BEEF-vdW gives Ni₃Co₅Pt₂ (space group #156) (at 5 GPa) a mean atomic volume of 12 Å3/atom. rev-vdW-DF2 predicts that MnRbSb (space group #129) has a mean atomic volume of 30 Å3/atom. In experiments on MnRbSb (P4/nmm), the volume is 31.60 Å³/atom (diffraction). r2SCAN predicts that TiNb3CN3 (space group P3m1) (-2.4% uniaxial strain along [11-20]) has a mean atomic volume of 11 Å3/atom. PBEsol gives Sn₂Ag₄MgSr (space group #166) a mean atomic volume of 22 Å3/atom. r²SCAN+D3(BJ) gives WMoNb₂S₆Se₂ (space group #1) (-1% (001) biaxial strain) a mean atomic volume of 19 Å3/atom. PBEsol gives 9R-barium germanate (space group #166) a mean atomic volume of 13 Å3/atom. MACE-MPA-0 (machine-learned potential) gives ZnHgMg₂S₄ (space group #8) a mean atomic volume of 23 Å3/atom. PBEsol gives Hf3Cu (space group P4/mmm) a mean atomic volume of 19 Å3/atom. r2SCAN gives Sr2FeIr4Ge3 (space group P-4m2) (+1.5% uniaxial strain along [110]) a mean atomic volume of 19 Å3/atom. r2SCAN gives Ru₃Zr₃Si₂Ge (space group #189) (P6̄2m site ordering, fraction of unlike pairs = 50%) a mean atomic volume of 16 Å3/atom. HSE06 gives CaRb₂Br₄ (space group #139) a mean atomic volume of 40 Å3/atom. PBEsol predicts that Cu₃AsS₃Se (space group #8) (-2.25% (010) biaxial strain) has a mean atomic volume of 18 Å3/atom. PBEsol predicts that SnC (tin carbide) (space group #160) has a mean atomic volume of 16 Å3/atom. PBEsol predicts that post-perovskite magnesium metagermanate (at 4 GPa) has a mean atomic volume of 9 Å3/atom. As measured, MgGeO3 (C2/c) at ambient pressure has a volume of 10.88 Å³/atom (293 K, diffraction). HISS gives Ru₂USi₂ (space group #139) (remark: not the ground state) a mean atomic volume of 16 Å3/atom. Experimentally, it has a volume of 16.32 Å³/atom (diffraction). r2SCAN predicts that Fe₂SmBaO₅ (space group #123) has a mean atomic volume of 13 Å3/atom. LDA gives Be₂SeS (space group #115) a mean atomic volume of 15 Å3/atom. r²SCAN+SOC predicts that Ir₇Y₄Si₆ (space group #229) has a mean atomic volume of 17 Å3/atom. PBEsol predicts that Al₃GaBP₅ (space group #160) (+1% (101̄0) biaxial strain) has a mean atomic volume of 19 Å3/atom. rev-vdW-DF2 gives Mo₂TaTe₆ (space group #187) a mean atomic volume of 27 Å3/atom. HSE06 gives CdRh₆Ir (space group #123) a mean atomic volume of 14 Å3/atom. PBEsol gives MnFe2Pd2Ni7 (space group Pmm2) (-3% biaxial strain in the (001) plane) a mean atomic volume of 11 Å3/atom. PBEsol gives NiSrTeO₆ (space group #149) a mean atomic volume of 13 Å3/atom. r2SCAN predicts that NpPd2Si2 (space group I4/mmm) has a mean atomic volume of 17 Å3/atom.